Fe4Pt3Ni (Pmmm) / LDA / density of states within about 0.2 eV of the Fermi level: 0.789 states/eV per atom / spin polarisation near the Fermi level: -28.35 % / largest spin moment on one atom: 2.816 μB
chalcopyrite CdSnAs2 (I-42d, no. 122), under biaxial strain of +0.75% in the (110) plane / mTASK / calculated band gap: 0.40 eV; vs lab value: unstrained CdSnAs2 (I-42d): band gap = 0.26 eV